## Sr2HfTiO6 (P4/mmm), external pressure of 3 GPa
r2SCAN results
a: 4.006 Å
lattice constant c: 7.949 Å
volumetric mass density: 6.478 g/cm^3
mean nearest-neighbour (NN) spacing: 2.127 Å
shortest center-to-vertex distance in the Hf coordination polyhedron: 2.003 Å
longest Hf–X distance (X = first-shell neighbor): 2.062 Å

## PbSnO2, freestanding sheet, uniaxial strain of +1% in the sheet plane, transverse to the shortest primitive vector
PBE results
a: 4.120 Å
b-axis lattice constant: 7.471 Å
mean nearest-neighbour (NN) spacing: 2.226 Å
vertical distance between the top and bottom atoms: 2.462 Å
shortest center-to-vertex distance in the Sn coordination polyhedron: 2.183 Å
longest Sn–X distance (X = first-shell neighbor): 2.290 Å

## CoZnOS (P3m1), +2.4% (0001) biaxial strain
PBEsol results
a: 3.521 Å
lattice constant c: 5.606 Å
volumetric mass density: 4.754 g/cm^3
mean nearest-neighbour (NN) spacing: 2.055 Å
shortest center-to-vertex distance in the S coordination polyhedron: 2.237 Å
longest S–X distance (X = first-shell neighbor): 2.255 Å

## AgScSb2O7 (I-4m2), external pressure of 2.5 GPa
PBEsol results
a: 3.850 Å
lattice constant c: 20.19 Å
volumetric mass density: 5.639 g/cm^3
mean nearest-neighbour (NN) spacing: 2.017 Å
average of the 6 shortest interatomic distances from the Sb site: 1.990 Å

## Fe4N (Pm-3m)
PBEsol results
a: 3.689 Å
volumetric mass density: 7.850 g/cm^3
mean nearest-neighbour (NN) spacing: 1.997 Å
experimental value: a = 3.795 Å, density = 7.21 g/cm³ (roaldite, γ')

## Zr10CrSb5 (I422), +1% uniaxial strain parallel to [110]
PBEsol results
a: 11.11 Å
lattice constant c: 5.473 Å
volumetric mass density: 7.731 g/cm^3
mean nearest-neighbour (NN) spacing: 2.828 Å
shortest center-to-vertex distance in the Sb coordination polyhedron: 2.736 Å
longest Sb–X distance (X = first-shell neighbor): 3.264 Å

## MnFe3Ni3Co (Pmm2)
PBEsol results
a: 4.008 Å
b-axis lattice constant: 8.027 Å
lattice constant c: 5.453 Å
volumetric mass density: 8.660 g/cm^3
mean nearest-neighbour (NN) spacing: 2.396 Å
shortest center-to-vertex distance in the Co coordination polyhedron: 2.401 Å

## Al3PAs2 (P3m1)
PBE results
a: 3.999 Å
lattice constant c: 9.798 Å
volumetric mass density: 3.204 g/cm^3
mean nearest-neighbour (NN) spacing: 2.431 Å

## orthorhombic MnCoSi (Pnma)
PBE results
a: 5.717 Å
b-axis lattice constant: 3.650 Å
lattice constant c: 6.858 Å
volumetric mass density: 6.589 g/cm^3
mean nearest-neighbour (NN) spacing: 2.342 Å
shortest center-to-vertex distance in the Mn coordination polyhedron: 2.509 Å
experimental value: a = 5.835 Å (powder, Guinier X-ray diffraction, on the paper's own axes)

## HfGeSi2N4O2 (P1)
PBE results
a: 5.181 Å
b-axis lattice constant: 5.527 Å
lattice constant c: 5.530 Å
volumetric mass density: 4.708 g/cm^3
mean nearest-neighbour (NN) spacing: 1.742 Å

## Sc2GaN3 (P-3m1), -1.6% uniaxial strain parallel to [11-20]
PBEsol results
a: 3.130 Å
lattice constant c: 7.524 Å
volumetric mass density: 5.306 g/cm^3
mean nearest-neighbour (NN) spacing: 2.164 Å
shortest center-to-vertex distance in the N coordination polyhedron: 2.127 Å
longest N–X distance (X = first-shell neighbor): 2.240 Å

## SC16 GaAs (Pa-3), -3% (111) biaxial strain
LDA results
a: 6.801 Å
volumetric mass density: 6.118 g/cm^3
mean nearest-neighbour (NN) spacing: 2.406 Å
shortest center-to-vertex distance in the As coordination polyhedron: 2.402 Å
longest As–X distance (X = first-shell neighbor): 2.468 Å
strain along the (111) plane normal: 2.034 %
experimental value: unstrained GaAs (cubic, F-43m): density = 5.32 g/cm³ (298 K)

## Nb2ZrMoO8 (Pmm2), +3% uniaxial strain along [010]
PBEsol results
a: 3.626 Å
b-axis lattice constant: 3.456 Å
lattice constant c: 9.940 Å
volumetric mass density: 6.677 g/cm^3
mean nearest-neighbour (NN) spacing: 2.082 Å
shortest center-to-vertex distance in the O coordination polyhedron: 2.036 Å

## ordered Ge0.5Si0.5O2 (C2), +1.5% (001) biaxial strain
PBE results
a: 5.120 Å
b-axis lattice constant: 9.130 Å
lattice constant c: 8.511 Å
volumetric mass density: 2.751 g/cm^3
mean nearest-neighbour (NN) spacing: 1.658 Å
shortest center-to-vertex distance in the O coordination polyhedron: 1.618 Å

## SrCaNb2O6 (P4/mmm)
PBEsol results
a: 4.003 Å
lattice constant c: 7.984 Å
volumetric mass density: 5.315 g/cm^3
mean nearest-neighbour (NN) spacing: 2.159 Å

## Eu4NiGa12 (Im-3m)
PBE+U results
a: 8.860 Å

## Hg7SeSTe5 (Cm), +0.75% (001) biaxial strain
LDA results
a: 19.48 Å
b-axis lattice constant: 4.509 Å
lattice constant c: 10.88 Å
volumetric mass density: 8.073 g/cm^3
mean nearest-neighbour (NN) spacing: 2.691 Å
shortest center-to-vertex distance in the Te coordination polyhedron: 2.770 Å

## ordered Sn0.5Ge0.5 (P3m1), -2.4% (0001) biaxial strain
PBEsol results
a: 4.205 Å
lattice constant c: 14.44 Å
volumetric mass density: 5.748 g/cm^3
mean nearest-neighbour (NN) spacing: 2.587 Å
shortest center-to-vertex distance in the Sn coordination polyhedron: 2.604 Å
longest Sn–X distance (X = first-shell neighbor): 2.792 Å

## HfPtPd2Ge2 (P2/m)
PBE results
a: 6.169 Å
b-axis lattice constant: 4.062 Å
lattice constant c: 8.463 Å
volumetric mass density: 12.20 g/cm^3
mean nearest-neighbour (NN) spacing: 2.663 Å
cell angle beta (conventional cell): 110.1 deg

## Co2Pt3PdSi3 (Amm2), +2.25% uniaxial strain parallel to [100]
PBEsol results
a: 3.560 Å
volumetric mass density: 12.23 g/cm^3
mean nearest-neighbour (NN) spacing: 2.369 Å

## In4ISe2S (Cm)
rev-vdW-DF2 results
a: 11.47 Å
b-axis lattice constant: 7.092 Å
lattice constant c: 8.157 Å
volumetric mass density: 5.451 g/cm^3
mean nearest-neighbour (NN) spacing: 2.822 Å
cell angle beta (conventional cell): 134.5 deg

## ordered ZnSe0.5Te0.5 (R3m), +1% uniaxial strain parallel to [0001]
r2SCAN results
a: 4.161 Å
lattice constant c: 20.60 Å
volumetric mass density: 5.442 g/cm^3
mean nearest-neighbour (NN) spacing: 2.510 Å
shortest center-to-vertex distance in the Se coordination polyhedron: 2.461 Å
longest Se–X distance (X = first-shell neighbor): 2.521 Å

## ordered TiGe0.5Si1.5 (P2/c)
PBEsol results
a: 4.814 Å
b-axis lattice constant: 8.277 Å
lattice constant c: 4.914 Å
volumetric mass density: 4.917 g/cm^3
mean nearest-neighbour (NN) spacing: 2.544 Å
cell angle beta (conventional cell): 119.4 deg

## YSc2GaN4 (Cm), external pressure of 8 GPa
PBEsol results
a: 10.35 Å
b-axis lattice constant: 3.147 Å
lattice constant c: 5.574 Å
volumetric mass density: 5.634 g/cm^3
mean nearest-neighbour (NN) spacing: 2.148 Å
shortest center-to-vertex distance in the Sc coordination polyhedron: 2.126 Å

## β-Sb2Te3 (C2/m), external pressure of 4 GPa
PBE+D3(BJ) results
a: 14.86 Å
b-axis lattice constant: 4.129 Å
lattice constant c: 9.135 Å
volumetric mass density: 7.429 g/cm^3
mean nearest-neighbour (NN) spacing: 2.893 Å
shortest center-to-vertex distance in the Sb coordination polyhedron: 2.879 Å
experimental value: Sb2Te3 (rhombohedral, R-3m) at ambient pressure: density = 6.5 g/cm³

## Ta (Im-3m)
LDA results
a: 3.252 Å
volumetric mass density: 17.47 g/cm^3
mean nearest-neighbour (NN) spacing: 2.816 Å
experimental value: a = 3.3 Å (cubic), density = 16600 kg/m³, or 16.6 g/cm³ (at STP)

## SrCa2F6 (I4/mmm), -2% (001) biaxial strain
PBE results
a: 3.894 Å
lattice constant c: 17.15 Å
volumetric mass density: 3.599 g/cm^3
mean nearest-neighbour (NN) spacing: 2.396 Å
shortest center-to-vertex distance in the F coordination polyhedron: 2.384 Å
longest F–X distance (X = first-shell neighbor): 3.057 Å

## ordered Sn0.25Si0.75O2 (Cmmm), ordered Cmmm structure
PBEsol results
a: 6.039 Å
b-axis lattice constant: 6.221 Å
lattice constant c: 5.673 Å
volumetric mass density: 5.156 g/cm^3
mean nearest-neighbour (NN) spacing: 1.809 Å

## VWS2Se2, freestanding sheet
PBEsol results
a: 3.213 Å
b-axis lattice constant: 5.582 Å
mean nearest-neighbour (NN) spacing: 2.390 Å
vertical distance between the top and bottom atoms: 3.138 Å
shortest center-to-vertex distance in the W coordination polyhedron: 2.369 Å
longest W–X distance (X = first-shell neighbor): 2.517 Å

## thenardite (Na2SO4) (Fddd)
r2SCAN results
a: 5.837 Å
b-axis lattice constant: 9.690 Å
lattice constant c: 12.22 Å
volumetric mass density: 2.730 g/cm^3
mean nearest-neighbour (NN) spacing: 1.718 Å
shortest center-to-vertex distance in the Na coordination polyhedron: 2.314 Å
experimental value: a = 5.868, b = 9.829, c = 12.302 Å (diffraction, on the paper's own axes), density = 2.698 g/cm³ (given as specific gravity)

## TbCo2Si (Pnma)
PBE results
a: 6.917 Å
b-axis lattice constant: 6.407 Å
lattice constant c: 5.407 Å

## MnHg2Te3 (Cm)
LDA results
a: 7.679 Å
b-axis lattice constant: 4.488 Å
lattice constant c: 10.83 Å
volumetric mass density: 7.464 g/cm^3
mean nearest-neighbour (NN) spacing: 2.690 Å
cell angle beta (conventional cell): 90.05 deg